DFT (r2SCAN) gives a neutral Ga vacancy in BaZnGa (P63/mmc) (24-atom cell) an average outward displacement of the defect's nearest neighbors of 0.249 angstrom and a maximum host-atom displacement Δr_max of 0.249 angstrom.
MS-PBEl gives V6PtGa (Pm-3, cubic) a near-Fermi-level density of states (DOS, window half-width ≈ 0.4 eV) of 1.113 states/eV per atom.
DFT (r2SCAN) gives the (010) face of In3GaP3Sb (Amm2, orthorhombic) (16.7 Å thick film) a VBM depth below vacuum of 4.70 eV.
DFT (r2SCAN) predicts that neutral interstitial lanthanum in La2Pt3AuAl4 (P-4m2, tetragonal) (supercell of 40 atoms) has a near-Fermi-level density of states (DOS, window half-width ≈ 0.4 eV) of 0.513 states/eV per atom.
HISS+SOC gives a 2D sheet of UO2F2 (R-3m, rhombohedral) (4-layer slab) a computed band gap E_g of 5.95 eV.
hybrid DFT (HSE06) gives a sheet of Hf3PtS8 a computed largest energy gap near the Fermi level of 2.077 eV and a computed HOMO-LUMO gap of 2.077 eV.
DFT (r2SCAN) predicts that a neutral Ca-on-In antisite in Ca2OsInO6 (P21/c) (40-atom cell) (remark: not the ground state) has a net spin magnetic moment per cell of 11 μ_B and a largest on-site spin moment of 1.502 μ_B.
DFT (r2SCAN) gives a silver-for-magnesium substitution in MgZr3Ti2 (P4/mmm, tetragonal) (1-in-4 replacement) an a-axis length of 3.050 angstrom, a lattice parameter c of 13.47 angstrom, a ⟨d⟩ from the doped site to its 12 NNs of 3.203 angstrom and a lattice volume change on a per-atom basis of -1.766 %.
r2SCAN+rVV10 gives a rhodium-for-platinum substitution in Zr2SnPtS8 (P-3m1, trigonal) (1-in-4 replacement) a computed largest energy gap near the Fermi level of 0.520 eV and a computed HOMO-LUMO gap of 0.000 eV.
DFT (r2SCAN) predicts that a thin film exposing the (100) face of Hf4Fe (t ≈ 12 Å, outermost Hf atoms replaced with Sc) has a work function φ of 3.39 eV.
DD-r2SCANH predicts that MgBe2Zn2S5 (R3m, rhombohedral) has a computed largest energy gap near the Fermi level of 4.654 eV and a computed HOMO-LUMO gap of 4.654 eV.
DFT (PBEsol) predicts that ScHfIrCo (F-43m, cubic) has an a-axis length of 6.325 angstrom, a density of 12.46 g/cc, an avg. NN distance r_NN of 2.739 angstrom and a Hf–neighbour distance averaged over the 8 closest atoms of 2.739 angstrom.
hybrid DFT (HSE06) gives Zn8S5SeTe2 (P3m1, trigonal) a computed largest energy gap near the Fermi level of 1.165 eV and a computed HOMO-LUMO gap of 1.165 eV.
DFT (r2SCAN) predicts that the (110) face of TaWCr2 (Fm-3m, cubic) (4.3 Å thick film) has a surface energy per unit area of 3.20 J/m2.
SevenNet-l3i5+D3(BJ) (machine-learned potential) gives Na2Li2HfO4 (C2/m, monoclinic) an average volume per atom of 11.8 Å³ per atom.
TM gives Sr4PSbICl (P2/m, monoclinic) (remark: doubtful) a harmonic average of the effective mass of holes over crystal directions of 0.552 m_e.
TM gives a thin film exposing the (001) face of CrRh2 (t ≈ 11 Å, outermost Cr atoms replaced with W) a work function φ of 5.05 eV.
DFT (r2SCAN) gives the (110) face of Pb3SnSe3Te (P4mm, tetragonal) (15.7 Å thick film) an avg. NN distance r_NN of 2.889 angstrom, a height difference between the highest and lowest nuclei in the film of 12.54 angstrom and a smallest interatomic separation of 2.741 angstrom.
SevenNet-0 (machine-learned potential) gives Cd2ZnHg5S2Te6 (Cm, monoclinic) a Voigt–Reuss–Hill shear modulus of 9.24 GPa, an E_VRH of 25.45 GPa, a Γ-point frequency of the computational cell's topmost phonon branch of 239.0 cm⁻¹, an E_mix (ref. CdHg3STe3 and CdZn3STe3, both Pmm2) of 0.485 meV/atom, a Voigt-Reuss-Hill Poisson ratio ν_VRH of 0.377 and a speed of sound (longitudinal, polycrystalline) of 2.653 km/s.
In experiments on PbSe0.5Te0.5 (alloy, Fm-3m), the band gap is 0.3 eV (300 K, optical gap). HISS predicts that Pb2TeSe (Pmmm, orthorhombic) has a computed band gap E_g of 0.81 eV.
HISS gives Cs2BaSn2S4 (C2/m) a computed smallest valence-to-conduction band gap at the same k-point of 1.673 eV and a harmonic average of the effective mass of holes over crystal directions of 0.621 m_e.
SevenNet-0 (machine-learned potential) predicts that a neutral oxygen monovacancy (site 4 of 9) in monoclinic Y4Al2O9 (60-site supercell, all Δμ = 0 relative to the elemental phases) has a formation enthalpy of 6.58 eV.
r2SCAN+rVV10 gives Co3Si (P63/mmc) a near-Fermi-level density of states (DOS, window half-width ≈ 0.4 eV) of 1.049 states/eV per atom.
rVV10 gives a 2D sheet of Sn3Se4 (R-3m, rhombohedral) (1-layer slab) a work function φ of 5.38 eV.